Simulation summary

We ran GGA-PBEsol on monoclinic ZnSiO3 (zinc metasilicate) [Cm] (+2% biaxial strain in the (001) plane) and found that its a is 12.18 angstrom, its b-axis length is 2.868 angstrom, its c lattice constant is 6.119 angstrom, its ρ_calc is 4.591 g cm⁻³, its mean NN distance is 1.752 angstrom and its shortest Zn nearest-neighbour distance is 1.838 angstrom. When unstrained ZnSiO3 (ilmenite, R-3) is measured, the density is 5.253 g/cm³ (X-ray density, powder X-ray diffraction). We ran GGA-PBE on orthorhombic AgMo [Cmmm] (+2% uniaxial strain along [001]) and found that its a is 3.289 angstrom, its b-axis length is 4.175 angstrom, its c lattice constant is 4.838 angstrom, its ρ_calc is 10.19 g cm⁻³, its mean NN distance is 2.658 angstrom and its shortest Mo nearest-neighbour distance is 2.658 angstrom. When orthorhombic PbS2Sn [Pmc2_1] is calculated with rev-vdW-DF2, the a is 4.108 angstrom, the b-axis length is 4.278 angstrom, the c lattice constant is 11.53 angstrom, the ρ_calc is 6.394 g cm⁻³ and the mean NN distance is 2.672 angstrom. When PbS2Sn (teallite, Pnma) is measured, the density is 6.501 g/cm³. We ran r²SCAN on hexagonal CdO6Sc2Sn [P-6m2] (at 6 GPa) and found that its a is 3.505 angstrom, its c lattice constant is 11.88 angstrom, its ρ_calc is 5.476 g cm⁻³, its mean NN distance is 2.024 angstrom, its shortest Sc nearest-neighbour distance is 2.085 angstrom and its longest Sc–X distance (X = first-shell neighbor) is 2.349 angstrom. When tetragonal C2NbSi [P-4m2] is calculated with GGA-PBE, the a is 3.215 angstrom, the c lattice constant is 4.829 angstrom, the ρ_calc is 4.824 g cm⁻³ and the mean NN distance is 1.973 angstrom. When rocksalt scandium(III) nitride is calculated with GGA-PBE, the a is 4.510 angstrom, the ρ_calc is 4.268 g cm⁻³, the mean NN distance is 2.255 angstrom, the shortest N nearest-neighbour distance is 2.255 angstrom and the longest N–X distance (X = first-shell neighbor) is 2.255 angstrom. In the lab, ScN (Fm-3m) shows a = 4.498 Å (powder X-ray diffraction) and a density of 4.298 g/cm³ (X-ray). When rhombohedral LiInO2 (lithium indate) [R-3m] (+1.5% uniaxial strain along [0001]) is calculated with GGA-PBEsol, the a is 3.170 angstrom, the c lattice constant is 15.18 angstrom, the ρ_calc is 5.799 g cm⁻³, the mean NN distance is 2.211 angstrom, the shortest Li nearest-neighbour distance is 2.254 angstrom and the longest Li–X distance (X = first-shell neighbor) is 2.254 angstrom. When TiSi3O8 [R-3m] (-1.5% biaxial strain in the (11-20) plane) is calculated with GGA-PBEsol, the a is 5.343 angstrom, the c lattice constant is 53.08 angstrom, the ρ_calc is 1.945 g cm⁻³, the mean NN distance is 1.622 angstrom, the shortest Si nearest-neighbour distance is 1.598 angstrom and the longest Si–X distance (X = first-shell neighbor) is 1.632 angstrom.